DFT results

## TiAl2 (Cmcm, no. 63)
LDA (VWN) results
density of electronic states g(E) within roughly 0.2 eV on either side of the Fermi level: 0.728 states/eV per atom

## antifluorite Li2Te (Fm-3m), -1.2% uniaxial strain along [111]
DFT-PBEsol results
Poisson's ratio from the Hill-averaged bulk and shear moduli: 0.224
polycrystalline longitudinal elastic wave velocity vl: 3.885 km/s
transverse elastic wave velocity in the polycrystal: 2.317 km/s
Debye temperature (elastic): 271.8 K

## fluorite-type platinum dialuminide, (110) plane strained biaxially by +2.4%, remaining dimensions unchanged
DFT-PBEsol results
resistivity ρ at 300 K: 7 μΩ cm

## PdS (palladium monosulfide) (P6_3/mmc, no. 194)
PET-OMat-S (machine-learned potential) results
V/N: 16 Å3/atom
experimental value: PdS (P42/m): volume = 17.07 Å³/atom (diffraction)

## Ta3NbC4 (Pm-3m, no. 221)
PET-OMAD-S (machine-learned potential) results
bulk modulus K: 299 GPa

## B2 ruthenium monoaluminide (Pm-3m, no. 221), uniaxially strained by +1.6% along [110], zero transverse strain
DFT-PBEsol results
density of electronic states g(E) within roughly 0.2 eV on either side of the Fermi level: 0.788 states/eV per atom
average Fermi velocity: 5.581 10⁵ m/s
Drude plasma energy ħω_p averaged over directions: 7.794 eV
product of resistivity and electron mean free path, averaged over directions: 5.563 10⁻¹⁶ Ω m²
energy difference ΔE with respect to the unstrained lattice: 4.001 meV per atom
uniaxial stress (tension positive): 5.864 GPa

## TaTiMo (I4mm, no. 107)
SevenNet-0 (machine-learned potential) results
remark: without LO-TO splitting
highest Γ-point phonon frequency: 200 cm⁻¹

## YScN2 (P-4m2)
DFT-PBEsol results
V/N: 16 Å3/atom

## Hf2Ge (I4/mcm, no. 140)
DFT-PBE results
remark: doubtful: it includes the strain energy of another functional's geometry
ΔEf: -0.6 eV/atom

## B11 ZrAg
PET-OMAD-S (machine-learned potential) results
bulk modulus K: 110 GPa

## hexagonal diamond elemental silicon, uniaxial strain ε = +2.4% along [11-20]
rSCAN results
theoretical smallest direct gap: 1.017 eV
experimental value: unstrained Si (phase not stated): smallest direct gap = 3.4 eV (4.2 K, at the Γ point)

## cubic perovskite potassium trifluoromagnesate
DFT-PBEsol results
V/N: 13 Å3/atom
experimental value: volume = 12.70 Å³/atom (diffraction)

## wurtzite BP (P63mc)
GFN1-xTB (tight binding) results
V/N: 12 Å3/atom
experimental value: BP (F-43m): volume = 11.77 Å³/atom (diffraction)

## CsCl-type CaPd
DFT-PBE results
bulk modulus K: 55 GPa

## CsRb3H4 (Pm-3m)
DFT-PBEsol results
hole effective mass (harmonic mean over directions): 0.715 mₑ
GH: 8.55 GPa
modulus of elasticity (Hill average): 20.68 GPa
maximum phonon frequency at Γ (simulation cell): 596.7 cm⁻¹
energy relative to the composition-weighted average of CsH and RbH in their Fm-3m forms: 9.328 meV per atom
Poisson's ratio from the Hill-averaged bulk and shear moduli: 0.209

## HfGeN2 (P-6m2, no. 187)
PET-OMAD-S (machine-learned potential) results
elastic stiffness constant C11: -252.5 GPa
elastic stiffness constant C12: 661.9 GPa
elastic stiffness constant C13: 38.87 GPa
elastic stiffness constant C33: 336.5 GPa
elastic stiffness constant C44: 43.49 GPa

## TiSi3C4 (P-4m2)
DFT-PBE results
hole effective mass (harmonic mean over directions): 0.660 mₑ

## half-Heusler ZrNiGe (F-43m)
DFT-PBE results
hole effective mass (harmonic mean over directions): 0.591 mₑ

## Rb4ICl3 (Pm-3m)
DFT-PBEsol results
static dielectric constant: 7

## Pb2SSe (P3m1, no. 156)
PET-OMat-S (machine-learned potential) results
ΔEf: -0.5 eV/atom

## D022 TaGa3
vdW-DF results
theoretical electronic band gap: 0.0 eV

## B2 NiAl (Pm-3m)
DFT-r2SCAN results
density of electronic states g(E) within roughly 0.4 eV on either side of the Fermi level: 0.408 states/eV per atom

## epsilon-HfH2 (I4/mmm)
DFT-r2SCAN results
density of electronic states g(E) within roughly 0.2 eV on either side of the Fermi level: 0.152 states/eV per atom
average Fermi velocity: 5.460 10⁵ m/s

## rock-salt cadmium monoxide, uniaxial strain ε = +0.8% along [111]
DFT-PBEsol results
density of electronic states g(E) within roughly 0.2 eV on either side of the Fermi level: 0.044 states/eV per atom
energy difference ΔE with respect to the unstrained lattice: 0.333 meV per atom
uniaxial stress (tension positive): 1.035 GPa

## Zn2STe (P3m1, no. 156), under 2 GPa
DFT-PBEsol results
remark: doubtful
lattice thermal conductivity κL along c at 300 K: 7.894 W/(m·K)

## bcc elemental sodium, +1.12% shear, axes [110] and [001]
EAM (force field) results
energy difference ΔE with respect to the unstrained lattice: 0.086 meV per atom
τ: 0.062 GPa

## Na3LiO2 (Pn-3m, no. 224)
DFT-PBEsol results
electron band mass: 0.37 mₑ

## GeC (germanium carbide) (R-3m, no. 166), uniaxial strain ε = +3% along [1-100]
r²SCAN+D3(BJ) results
hole effective mass (harmonic mean over directions): 0.286 mₑ

## hcp elemental cadmium, uniaxial strain ε = -0.8% along [0001]
PET-OMat-S (machine-learned potential) results
remark: doubtful: it relaxed to a cell whose proportions differ from the given one's by over 8%
lowest q = 0 optical phonon frequency ν_opt (minus sign if imaginary): 39.43 cm⁻¹

## Al4As3Sb (P3m1, no. 156)
PET-OMAD-S (machine-learned potential) results
elastic stiffness constant C44: 27.55 GPa
Poisson's ratio from the Hill-averaged bulk and shear moduli: 0.283
HV (empirical estimate): 4.731 GPa
polycrystalline longitudinal elastic wave velocity vl: 5.170 km/s
transverse elastic wave velocity in the polycrystal: 2.844 km/s
Debye temperature (elastic): 325.6 K

## SrPbTe2 (P4/mmm, no. 123)
WC results
theoretical electronic band gap: 1.0 eV

## epsilon-tantalum(III) nitride (P-62m, no. 189)
DFT-r2SCAN results
ΔEf: -1.4 eV/atom
experimental value: TaN (phase not stated): formation enthalpy = -1.307 eV/atom (298 K)